DFT results

According to DFT-r2SCAN, GeRu$_5$ (P2/m, #10) has a V/N of 13.8 Å^3/atom. At the DFT-r2SCAN level, Ca$_2$O$_4$Sn (Pbam, #55) (at p = 3 GPa) (remark: without LO-TO splitting) shows a highest optical phonon frequency at Γ of 635 1/cm. Experiment gives unstrained Si (Ia-3) a volume of 18.26 Å³/atom (diffraction). At the DFT-PBEsol level, Si (Ia-3, #206) (biaxial ε$_∥$ = +1%, (110) plane) shows a V/N of 18.3 Å^3/atom. At the MACE-MPA-0 (machine-learned potential) level, YTiNO2 (I212121) shows a G$_{Hill}$ of 84.54 GPa, a Young's modulus E in the Hill approximation of 220.7 GPa, a Hill-averaged Poisson ratio of 0.305, an aggregate compressional wave velocity V$_P$ of 7.679 km/s, an aggregate shear-wave velocity V$_S$ of 4.066 km/s and an elastic Debye temperature θ$_D$ of 593.1 K. At the DFT-r2SCAN level, GePt (P2$_1$3, #198) (remark: doubtful) shows a DOS within ~0.2 eV of E$_F$ of 0.303 states/eV per atom. According to AM05, Mg4ZnO5 (R-3m) has a hole effective mass (harmonic mean over directions) of 1.153 m_e. At the PET-OMat-S (machine-learned potential) level, Au4Si (I-42m) (-4.5% uniaxial strain along [110]) shows an E(ε) − E(0) of 4.045 meV atom⁻¹ and a uniaxial normal stress (compression negative) of -1.795 GPa. In the lab, unstrained GaTe (monoclinic, C2/m) shows a highest zone-centre phonon of 283.8 cm⁻¹ (angle-resolved polarized Raman). At the DFT (LDA) level, rocksalt GaTe (Fm-3m, #225) ([001]–[110] shear strain: +6.75%) (remark: without LO-TO splitting) shows a highest optical phonon frequency at Γ of 103 1/cm. According to vdW-DF-cx, CHf$_2$N$_5$V$_4$ (P3m1, #156) has a DOS within ~0.4 eV of E$_F$ of 0.641 states/eV per atom. According to DFT-HSE06, Se$_4$Ta$_3$V$_3$ (Amm2, #38) (remark: doubtful: it includes the strain energy of another functional's geometry) has an energy of mixing ΔE$_{mix}$ (reference states: Ta$_3$Se$_2$ and V$_3$Se$_2$, both in space group I4/mmm) of 27.05 meV atom⁻¹. At the PET-OMat-S (machine-learned potential) level, Al$_3$Cu$_2$Ta (P4/mmm, #123) shows a G$_{Hill}$ of 50.15 GPa, a Young's modulus E in the Hill approximation of 133.4 GPa, a c$_{11}$ of 215.5 GPa, a c$_{12}$ of 77.32 GPa, a c$_{13}$ of 116.7 GPa and a c$_{33}$ of 140.4 GPa. According to PBEsol on HSE06 bands + spin-orbit coupling, Li$_3$N (Pm-3m, #221) has a direction-averaged μ$_e$ at 300 K of 509.6 cm²/Vs, an electron mobility along the stress direction at 300 K of 509.6 cm²/Vs, a mean electron mobility transverse to the applied stress at 300 K of 509.6 cm²/Vs, a one-third of the trace of the hole mobility tensor at 300 K of 28.78 cm²/Vs, a hole mobility parallel to the applied stress at 300 K of 28.78 cm²/Vs and an average μ$_h$ normal to the stress axis at 300 K of 28.78 cm²/Vs. At the optB88-vdW level, Li4HfS4 (I-42m) shows a computed direct gap E$_g$,dir of 3.511 eV. At the PET-OMAD-S (machine-learned potential) level, Pb$_2$SSe$_2$Sn$_2$Te (Cm, #8) (under uniaxial strain of +0.8% in the [010] direction) shows an E(ε) − E(0) of 0.237 meV atom⁻¹ and a uniaxial normal stress (compression negative) of 0.327 GPa. At the HSE12 level, Ca$_4$HIN$_2$ (R-3m, #166) shows a computed E$_{gap}$ of 3.35 eV. At the DFT-HSE06 level, Ag$_2$AuSn$_2$ (P3m1, #156) (at p = 3 GPa) (remark: doubtful: the cells may differ in a second way, such as a distortion that only some of them made, so their differences needn't come from the stated change; without LO-TO splitting) shows a highest optical phonon frequency at Γ of 160 1/cm. At the SevenNet-l3i5 (machine-learned potential) level, AgCoIrNi (Pmm2, #25) (under uniaxial strain of -1% in the [010] direction) shows a lowest optical phonon frequency at Γ (imaginary shown as negative) of 58.82 1/cm. At the DFT-PBEsol level, CGe$_5$PbSi (Pmm2, #25) shows a DOS within ~0.4 eV of E$_F$ of 0.134 states/eV per atom, a G$_{Hill}$ of 41.86 GPa, a Young's modulus E in the Hill approximation of 104.9 GPa, a highest Γ-point phonon frequency of the simulation cell of 585.7 1/cm, an energy of mixing ΔE$_{mix}$ (reference states: PbGe$_5$Si$_2$ and PbGe$_5$C$_2$, both in space group Pmm2) of 36.92 meV atom⁻¹ and a Hill-averaged Poisson ratio of 0.253. At the r2SCAN+D3(BJ)-ATM level, CuFr$_5$O$_2$S (P4/mmm, #123) shows a formation enthalpy of -1.10 eV per atom. According to DFT-PBEsol, Nb$_2$Ta$_4$W$_3$ (P-3m1, #164) has a formation enthalpy of -0.06 eV per atom. At the DFT (LDA) level, AsBiCaO$_6$ (P312, #149) shows a hole effective mass (harmonic mean over directions) of 3.448 m_e, a G$_{Hill}$ of 54.30 GPa, a Young's modulus E in the Hill approximation of 140.5 GPa, a c$_{11}$ of 251.8 GPa and a c$_{12}$ of 127.9 GPa. At the PET-OMat-S (machine-learned potential) level, BaMg6Al2 (P4/mmm) shows a c$_{44}$ of 33.90 GPa, a Hill-averaged Poisson ratio of 0.254, an aggregate compressional wave velocity V$_P$ of 5.062 km/s, an aggregate shear-wave velocity V$_S$ of 2.907 km/s and an elastic Debye temperature θ$_D$ of 327.9 K. According to DFT-PBEsol, Li2BaSrSb2 (P-3m1) has a computed E$_{gap}$ of 0.47 eV. According to DFT-r2SCAN, chalcopyrite ZnGeAs2 (I-42d) (-2% uniaxial strain along [100]) has a lowest optical phonon frequency at Γ (imaginary shown as negative) of 73.99 1/cm.